Q: What does r2SCAN give for barium disilicide in R-3m, #166?
A: The calculated band-gap energy is 0.0 eV.
Experimentally, BaSi2 (phase not stated) has a band gap of 1.3 eV (approximate value).

Task: estimate the PET-OMAD-S (machine-learned potential) result for ordered In0.5Al0.5N in R3m, #160 (ε_biax = +1.6% in the (0001) plane).
Answer: average volume per atom 13 A^3/atom

Q: What does PBEsol give for Ga1 N3 Sc2 in Immm, #71?
A: The min. optical phonon freq. at Γ (imag. as negative) is 104.7 cm^-1.

Q: What does PBEsol give for cubic ReO3 in Pm-3m (-1.5% uniaxial strain along [110])?
A: The electrical resistivity at 300 K is 5 μΩ·cm.
Measurements on unstrained ReO3 (Pm-3m) find a resistivity of 9.2 μΩ cm (295 K).